Ga₂Se₂Te (R3̄m) / r2SCAN+D3(BJ) / lattice constant a: 3.774 Å / lattice constant c: 28.58 Å / density: 6.006 g/cm³ / mean distance to the nearest neighbour: 2.586 Å
ordered TiNiGe₀.₅Si₁.₅ (Pm) / DFT-PBEsol (remark: doubtful: it includes the strain energy of another functional's geometry) / formation energy: -0.48 eV per atom
Al₂As₅B₂Ga (Imm2), -1% strain applied along the [100] axis / hybrid DFT (HSE06) / calculated band gap: 1.19 eV
ordered Ge₀.₃₇₅Sn₀.₃₇₅Si₀.₂₅ (Cm), at 1.5 gigapascals / GFN1-xTB (tight binding) / volume: 26.9 Å³ per atom
InGaAl2P4 (R3m), +1.5% biaxial strain in the (10-10) plane / PBE+D3 / calculated smallest direct gap: 1.108 eV
orthorhombic barium metatitanate, [100] axis strained by +4.5%, remaining dimensions unchanged / DFT-PBE (remark: without LO-TO splitting) / highest zone-center phonon frequency: 542 cm⁻¹ [experiment: unstrained BaTiO3 (Amm2): highest zone-centre phonon 532 cm⁻¹ (Raman scattering)]
Hg₄Sb (R3̄m), fixed Hg₄As cell / DFT-PBEsol / mean distance to the nearest neighbour: 3.059 Å / mean distance from the Sb site to its 12 nearest neighbours: 3.204 Å
B32 CdLi / DFT (r2SCAN) / density of states within about 0.2 eV of the Fermi level: 0.315 states/eV per atom / mean Fermi velocity: 10.80 10⁵ m/s